Within r2SCAN50, In3AlP3Sb (space group Pmm2) (+1% biaxial strain in the (100) plane) is found to have a computed smallest direct gap of 3.314 eV, an energy relative to the unstrained cell of 2.423 meV/atom and a mean in-plane stress, positive in tension of 1.502 GPa.
Sc2AlN3 (space group C2/c) was studied in DD-r2SCANH, where its computed smallest direct gap equals 2.872 eV.
Within r2SCAN0, FrInO2 (space group I-42d) is found to have a computed smallest direct gap of 4.239 eV.
GaAl4PSb4 (space group R3m) (+3% biaxial strain in the (0001) plane) was studied in HSEsol, where its computed smallest direct gap equals 0.608 eV.
PbCl4 (space group I-42m) was studied in HSE06+D3, where its computed smallest direct gap equals 3.506 eV.
Within HISS, LuTaN2 (space group P6_3/mmc) (remark: doubtful) is found to have a computed smallest direct gap of 0.839 eV.
Ca2AuN (space group R-3m) (on the lattice of Ba2AuN) was studied in HSE06, where its computed smallest direct gap equals 1.314 eV.
zircon-type LuAsO4 (at 6 GPa) was studied in HSEsol, where its computed smallest direct gap equals 6.109 eV.
Bi2Sb4O8Se (space group P-1) (on the lattice of Bi2Sb4O8S) was studied in HSE06, where its computed smallest direct gap equals 2.754 eV.
Within r²SCAN, SrB2O4 (space group Cccm) (on the lattice of CaB2O4) is found to have a computed smallest direct gap of 6.331 eV.
Within rev-vdW-DF2, Cd2ZnSeTe2 (space group I-4m2) is found to have a computed smallest direct gap of 0.390 eV.
VPtAl (space group F-43m) was studied in EV93 (remark: doubtful: the gap is so narrow that the bands may be crossed or inverted), where its computed smallest direct gap equals 0.154 eV.
CsAsN2 (space group Fd-3m) was studied in LAK, where its computed smallest direct gap equals 0.356 eV.
BaZnTe2O7 (space group Ama2) (-3% biaxial strain in the (001) plane) was studied in r²SCAN, where its computed smallest direct gap equals 2.577 eV.
Within r²SCAN, Mg2PbHg3Se3Te3 (space group Cm) is found to have a computed smallest direct gap of 0.813 eV.
ZnGaAsS (space group R3m) (+1.5% biaxial strain in the (0001) plane) was studied in HSE06, where its computed smallest direct gap equals 1.893 eV.
SrZnNBr (space group R-3m) was studied in r²SCAN, where its computed smallest direct gap equals 1.830 eV.
Within BLYP, MgCdS2 (space group P-4m2) (-3.6% biaxial strain in the (001) plane, other dimensions held) is found to have a computed smallest direct gap of 2.128 eV.
Within DD-PBE0, Ba2LaNbO6 (space group R-3) is found to have a computed smallest direct gap of 5.214 eV.
Experiment gives MgSiP2 (chalcopyrite, I-42d) at ambient pressure a band gap of 2.34 eV (UV-vis-NIR transmittance). Within MN15, chalcopyrite MgSiP2 (space group I-42d) (at 1.5 GPa) is found to have a computed smallest direct gap of 3.125 eV.
LiAgGa2Te4 (space group I-4) (+1.2% uniaxial strain along [110]) was studied in LDA, where its computed smallest direct gap equals 0.873 eV.
CsRbTe2 (space group Pmc2_1) (-2% biaxial strain in the (001) plane) was studied in PBEsol, where its computed smallest direct gap equals 0.988 eV.
Within r²SCAN, RbYS2 (space group P6_3/mmc) is found to have a computed smallest direct gap of 3.419 eV.
anti-Ruddlesden-Popper Ca4Sb2O was studied in GW (G0W0 from r2SCAN), where its computed smallest direct gap equals 2.502 eV.
Within vdW-DF3-opt1, AlIn2GaO6 (space group P-6m2) is found to have a computed smallest direct gap of 2.069 eV.
chalcopyrite ZnSiN2 (+1% biaxial strain in the (001) plane) was studied in DD-r2SCANH, where its computed smallest direct gap equals 5.316 eV.
SrPbF6 (space group P312) was studied in r²SCAN, where its computed smallest direct gap equals 4.593 eV.
Experimentally, SrHfO3 (Pnma) has a band gap of 6.1 eV (film, spectroscopic ellipsometry). Within PBEsol, SrHfO3 (space group R-3c) is found to have a computed smallest direct gap of 4.068 eV.
KGaH2 (space group Cmcm) was studied in BLYP, where its computed smallest direct gap equals 1.179 eV.
Within PBEsol0, Mg2V2O7 (space group C2/m) is found to have a computed smallest direct gap of 4.927 eV.
GeSb2STe3 (space group R3m) was studied in LDA, where its computed smallest direct gap equals 0.315 eV.
NaS (space group R3m) was studied in evGW0@r2SCAN, where its computed smallest direct gap equals 3.600 eV.